Calculated properties

When Cu₃InY₂O₆ (C2/m) is calculated with PBEsol (remark: doubtful), the hole effective mass mh* harmonically averaged over directions is 2.662 m_e.

In the lab, ScSb (Fm-3m) at ambient pressure shows a volume of 25.14 Å³/atom (diffraction). When rock-salt ScSb (Fm-3m) (at 3 GPa) is calculated with r2SCAN, the mean atomic volume is 24.5 A^3/atom.

We ran PBE on IrLaBa₂O₆ (R3̄) and found that its magnetic moment is 0.20 μB per atom.

When unstrained Rb2S (Fm-3m) is measured, the volume is 37.31 Å³/atom (diffraction). We ran PBE+D3(BJ) on antifluorite dirubidium sulfide (under biaxial strain of -0.8% in the (001) plane) and found that its mean atomic volume is 37.8 A^3/atom.

When alpha-lanthanum carbide is calculated with PET-OMat-S (machine-learned potential), the Hill shear modulus is 30.37 GPa, the isotropic Young's modulus in the Voigt–Reuss–Hill (VRH) scheme is 81.90 GPa, the elastic stiffness c11 is 126.5 GPa, the elastic stiffness c12 is 71.74 GPa, the elastic stiffness c13 is 26.82 GPa and the elastic stiffness c33 is 344.2 GPa.

When Mo₂AsB (P6̄m2) (at the lattice parameters of Mo₂AsP) is calculated with PBEsol+SOC, the D(E) averaged from about 0.2 eV below to about 0.2 eV above EF is 0.472 states/eV per atom and the avg. Fermi velocity vF is 3.896 10⁵ m/s.

We ran PBEsol on ordered Cd₀.₅Zn₀.₅Te (R3m) (remark: without LO-TO splitting) and found that its ω_max(Γ) is 176 cm-1.

Experiment gives CoSi2 (Fm-3m) a C44 of 84 GPa (single crystal, 298 K, ultrasonic) and a Debye temperature of 520 K (calorimetric, low-temperature specific heat). We ran PBEsol on CaF2-type cobalt disilicide and found that its elastic stiffness c44 is 93.05 GPa, its Voigt-Reuss-Hill Poisson ratio ν_VRH is 0.334, its longitudinal sound speed in the polycrystalline material is 7.568 km s⁻¹, its transverse elastic wave velocity in the polycrystal is 3.782 km s⁻¹ and its Debye temperature derived from elastic moduli is 544.4 K.